With PBEsol, we obtain for MgLa<sub>3</sub>Y<sub>2</sub> in P4/mmm, #123 (uniaxially strained by +1.5% along [110]) a mean atomic volume of 32 Å³ per atom.
With HSE06, we obtain for NiAl in Pmmn, #59 a mean atomic volume of 12 Å³ per atom. Experiment gives NiAl (Pm-3m) a volume of 11.96 Å³/atom (diffraction).
With HSE06, we obtain for TiNb<sub>2</sub>Si<sub>2</sub> in P4/mbm, #127 a mean atomic volume of 15 Å³ per atom.
Calculations on Sr<sub>4</sub>GeSeI<sub>2</sub> in P2/m, #10 with HSE06 yield a mean atomic volume of 37 Å³ per atom.